Simulation summary

## Li3Ga(BO3)2 (P-1)
HSE results
calculated minimum direct band gap: 6.35 eV

## As2 Hg1 Sn1 (I-42d, tetragonal)
GGA-PBE results
net magnetic moment μ: 0.00 Bohr magnetons per atom

## Cs2CrMoS4 (C2)
HSE results
calculated minimum direct band gap: 1.37 eV

## Rb2CoCl6 (Fm-3m)
r²SCAN+U+rVV10 results
remark: the magnetic order is undecided
largest atomic magnetic moment: 0.13 μB
net magnetization: 0.05 T
magnitude of the spin polarization at the Fermi level: 68 %
energy advantage of parallel spin alignment over the best alternative arrangement: 2 meV per magnetic atom

## O3-NaTiO2
GGA-PBE results
density: 3.97 g/cc
E_compound − E_competing phases: 6 meV per atom
energy of cohesion: 5.59 eV/atom
total density of states (TDOS) at E_F: 0.45 per eV per atom

## molysite (FeCl3) (R-3)
r²SCAN+U results
formation energy: -1.05 eV/atom
experiment: formation enthalpy = -399.49 kJ/mol (298.15 K)

## Al1 I6 Sb1 (C2/m, monoclinic)
r²SCAN+rVV10 results
cell volume per atom: 42.2 A^3/atom
experiment: volume = 43.04 Å³/atom (diffraction)

## Cr4BeGaSi2 (I4/mcm)
r²SCAN results
calculated electronic band gap: 0.00 eV

## Cr1 La1 O1 Te1 (P4/nmm, tetragonal)
r²SCAN results
net magnetic moment μ: 0.00 Bohr magnetons per atom

## Cs1 S4 Ta1 Tl2 (P-42_1c, tetragonal)
HSE results
calculated electronic band gap: 3.18 eV

## Co1 H1 O2 (Cmc2_1, orthorhombic)
r²SCAN+U+rVV10 results
net magnetic moment μ: 0.00 Bohr magnetons per atom

## Al2 Ge2 Sc3 Ti3 (P2_1/m, monoclinic)
GGA-PBE results
formation energy: -0.57 eV/atom

## Be2 F5 Rb1 (R3, rhombohedral)
r²SCAN results
density: 2.92 g/cc
E_compound − E_competing phases: 21 meV per atom
energy of cohesion: 5.00 eV/atom

## LiCuNiF6 (R-3)
r²SCAN+rVV10 results
calculated minimum direct band gap: 0.66 eV

## Sr2MoO4 (Immm)
r²SCAN+U results
density: 5.56 g/cc
E_compound − E_competing phases: 9 meV per atom
total density of states (TDOS) at E_F: 0.10 per eV per atom

## Al1 As2 Cu1 Na2 (P-4m2, tetragonal)
r²SCAN results
formation energy: -0.54 eV/atom

## Mn1 O6 Sb2 (P321, trigonal)
r²SCAN+U results
formation energy: -1.79 eV/atom

## Cl4 Co3 O1 (I2_12_12_1, orthorhombic)
r²SCAN+U results
density: 2.85 g/cc
E_compound − E_competing phases: 69 meV per atom

## LiRhH (P4/mmm)
r²SCAN results
cell volume per atom: 9.8 A^3/atom

## Co1 O2 Rb1 (P2_1, monoclinic)
r²SCAN+U results
largest atomic magnetic moment: 2.69 μB
net magnetization: 0.00 T
energy advantage of parallel spin alignment over the best alternative arrangement: -188 meV per magnetic atom

## Co5 O8 (C2/m, monoclinic)
r²SCAN+U results
formation energy: -1.04 eV/atom

## Ba1 Po2 Ra1 (Fd-3m, cubic)
r²SCAN results
net magnetic moment μ: 0.00 Bohr magnetons per atom

## La4B2Cl5 (Immm), no spin
r²SCAN results
bulk modulus K: 33 GPa

## ZrNi4Rh (F-43m)
GGA-PBEsol results
formation energy: -0.39 eV/atom

## Fe3Be2Ge (P6/mmm)
r²SCAN results
calculated electronic band gap: 0.00 eV

## H2TeO4 (P21/c)
r²SCAN+rVV10 results
net magnetic moment μ: 0.00 Bohr magnetons per atom

## Hf5 Ir4 Ni1 (Cmcm, orthorhombic)
r²SCAN results
net magnetic moment μ: 0.00 Bohr magnetons per atom

## Ca1 Mn1 Si1 (I4/mmm, tetragonal)
r²SCAN results
density: 3.34 g/cc
E_compound − E_competing phases: 101 meV per atom
energy of cohesion: 3.75 eV/atom
total density of states (TDOS) at E_F: 0.54 per eV per atom

## Ba1 Ge1 O2 Te1 (Pma2, orthorhombic)
r²SCAN+rVV10 results
cell volume per atom: 24.1 A^3/atom

## Br4 F1 Nb1 (I4/m, tetragonal)
GW (G0W0 from r²SCAN) results
calculated electronic band gap: 2.94 eV

## P1 Pt1 Zr1(10-12) (P6_3/mmc, hexagonal)
r²SCAN results
γ_surf: 1.18 J/m^2

## Ba2 O6 Ta1 Tl1 (Fm-3m, cubic)
GGA-PBE results
density: 8.16 g/cc
E_compound − E_competing phases: -7 meV per atom
energy of cohesion: 5.66 eV/atom